{"compound": "SrTiO3", "space_group": "Amm2", "system": "at 6 GPa", "method": "rigid-ion Morse (force field)", "cell volume per atom [Å³ per atom]": 12, "experiment": "SrTiO3 (Pm-3m) at ambient pressure: volume 11.91 Å³/atom (diffraction)"}
{"compound": "TiMo3Se3Te5", "space_group": "P3m1", "system": "-1.5% biaxial strain in the (0001) plane", "method": "rev-vdW-DF2", "cell volume per atom [Å³ per atom]": 23}
{"compound": "TiReSe4", "space_group": "P-6m2", "method": "PBE+D3(BJ)", "cell volume per atom [Å³ per atom]": 20}
{"compound": "BN", "space_group": "F-43m", "system": "-1.5% uniaxial strain along [111]", "method": "DFT (r2SCAN)", "cell volume per atom [Å³ per atom]": 6, "experiment": "unstrained BN (F-43m): volume 5.91 Å³/atom (diffraction)"}
{"compound": "AgAlSSe", "space_group": "R3m", "method": "revPBE+D3(BJ)", "cell volume per atom [Å³ per atom]": 23}
{"compound": "ordered In0.5Ga0.5As", "space_group": "Cm", "method": "DFT (PBEsol)", "cell volume per atom [Å³ per atom]": 25}
{"compound": "ordered InSb0.5As0.5", "space_group": "P-4m2", "method": "DFT (PBEsol)", "cell volume per atom [Å³ per atom]": 31}
{"compound": "AgB", "space_group": "P63/mmc", "method": "DFT (PBEsol)", "cell volume per atom [Å³ per atom]": 12}
{"compound": "Co2Ni2GeSi3", "space_group": "Pm", "system": "+1.5% biaxial strain in the (001) plane", "method": "SevenNet-0 (machine-learned potential)", "cell volume per atom [Å³ per atom]": 12}
{"compound": "MoW2Se9", "space_group": "Cmmm", "method": "DFT (PBE)", "cell volume per atom [Å³ per atom]": 33}
{"compound": "FePd2Pt", "space_group": "Pmmm", "system": "+1.6% uniaxial strain along [010]", "method": "EAM (force field)", "cell volume per atom [Å³ per atom]": 14}
{"compound": "trigonal Te", "method": "MACE-MPA-0+D3(BJ) (machine-learned potential)", "remark": "doubtful: it relaxed to a cell whose proportions differ from the given one's by over 8%", "cell volume per atom [Å³ per atom]": 31, "experiment": "volume 33.94 Å³/atom (diffraction)"}
{"compound": "anatase-type SnO2", "space_group": "I41/amd", "system": "-1.5% biaxial strain in the (100) plane", "method": "PET-OMAD-S (machine-learned potential)", "cell volume per atom [Å³ per atom]": 13, "experiment": "unstrained SnO2 (P42/mnm): volume 11.91 Å³/atom (diffraction)"}
{"compound": "LuNaSSe", "space_group": "I41md", "system": "+1% uniaxial strain along [110]", "method": "PBE+D3", "cell volume per atom [Å³ per atom]": 22}
{"compound": "PdZnCr4O8", "space_group": "F-43m", "method": "PBE+U", "cell volume per atom [Å³ per atom]": 11}
{"compound": "Cr3MnSe4", "space_group": "P2/m", "method": "PET-OMat-S (machine-learned potential)", "cell volume per atom [Å³ per atom]": 19}
{"compound": "Cu2PbPAs", "space_group": "P4mm", "system": "at 4 GPa", "method": "DFT (PBE)", "cell volume per atom [Å³ per atom]": 20}
{"compound": "SnZnO2", "space_group": "R3m", "method": "DFT (PBEsol)", "cell volume per atom [Å³ per atom]": 14}
{"compound": "BiAlO3", "space_group": "R3m", "system": "-0.75% uniaxial strain along [11-20]", "method": "DFT (PBE)", "cell volume per atom [Å³ per atom]": 11}
{"compound": "Zr2NS", "space_group": "P4/mmm", "method": "SevenNet-0 (machine-learned potential)", "cell volume per atom [Å³ per atom]": 15}
{"compound": "HfNb3Si4", "space_group": "Pmmm", "system": "at 16 GPa", "method": "DFT (PBEsol)", "cell volume per atom [Å³ per atom]": 15}
{"compound": "Ba3Fe2O5Te", "space_group": "P4/mmm", "method": "DFT (PBEsol)", "cell volume per atom [Å³ per atom]": 18}
{"compound": "A15 V3Pt", "space_group": "Pm-3n", "method": "DFT (PBE)", "cell volume per atom [Å³ per atom]": 14, "experiment": "volume 13.89 Å³/atom (diffraction)"}
{"compound": "ordered Ga0.8Al0.2N", "space_group": "I-4", "method": "MACE-MPA-0 (machine-learned potential)", "cell volume per atom [Å³ per atom]": 11}